Simulation summary

L12 FePd3 [Pm-3m] by PET-OMat-S (machine-learned potential) => lowest optical phonon at the zone centre (negative if imaginary) 129.1 cm⁻¹
trigonal selenium [P3221] by PBEsol+D3(BJ) => theoretical smallest direct gap 0.453 eV [experimental value: smallest direct gap = 1.95 eV (at an unstated temperature)]
RhCoAs [Pnma] by DFT-PBEsol => theoretical band gap 0.00 eV
NaAlSSe [R3m] by DFT (LDA) (remark: without LO-TO splitting) => highest zone-center phonon 592 cm-1
ordered Cd0.25Zn0.75S0.75Se0.25 [Cm], +1.6% biaxial strain in the (001) plane, other dimensions held by DFT-PBE => electron effective mass 0.13 m_e
ordered CaZr0.5Ti0.5O3 [Fm-3m] by HSEsol => theoretical band gap 3.88 eV
ordered Sc0.5In0.5N [Pmm2], -0.75% biaxial strain in the (001) plane by DFT-PBEsol => theoretical smallest direct gap 1.328 eV
CuInSn [P3m1] by PET-OMat-S (machine-learned potential) => lowest optical phonon at the zone centre (negative if imaginary) 55.59 cm⁻¹
PbTiO3 [Amm2], -2% biaxial strain in the (001) plane by DFT-PBE => lattice constant a 3.830 Å, lattice constant b 5.578 Å, lattice constant c 5.939 Å, density 7.934 g/cm³, mean distance to the nearest neighbour 1.981 Å, shortest distance from Ti to its first shell of neighbours 1.827 Å [experimental value: unstrained PbTiO3 (macedonite, tetragonal perovskite, P4mm): density = 7.82 g/cm³]
ordered MgTe0.75S0.25 [Cm] by r²SCAN+rVV10 => hole mass (harmonic mean over directions) 0.549 m_e
PbBi2TiO6 [R3], +2% biaxial strain in the (0001) plane by DFT-PBEsol => volume 15.0 Å³/atom
CdZnSe2 [P-4m2], +3% biaxial strain in the (001) plane, other dimensions held by DFT-r2SCAN => electron effective mass 0.10 m_e
cupric oxide [P42/mmc] by DFT-PBEsol => density of states within about 0.2 eV of the Fermi level 0.547 states/eV per atom, mean Fermi velocity 3.027 10⁵ m/s
ordered Hf0.5Zr0.5C [R-3m], -2% biaxial strain in the (0001) plane by PET-MAD-S 1.6 (machine-learned potential) => energy relative to the unstrained cell 15.17 meV/atom, mean in-plane stress, positive in tension -9.718 GPa
SiGeN2O [P21], +2% biaxial strain in the (100) plane by DFT (LDA) (remark: doubtful) => hole mass (harmonic mean over directions) 5.121 m_e
LuFe2B2C [I4/mmm] by PET-OMat-S (machine-learned potential) => elastic constant C44 55.51 GPa, Poisson's ratio (Hill average) 0.296, longitudinal speed of sound in a polycrystal 5.902 km/s, transverse speed of sound in a polycrystal 3.178 km/s, elastic Debye temperature 478.4 K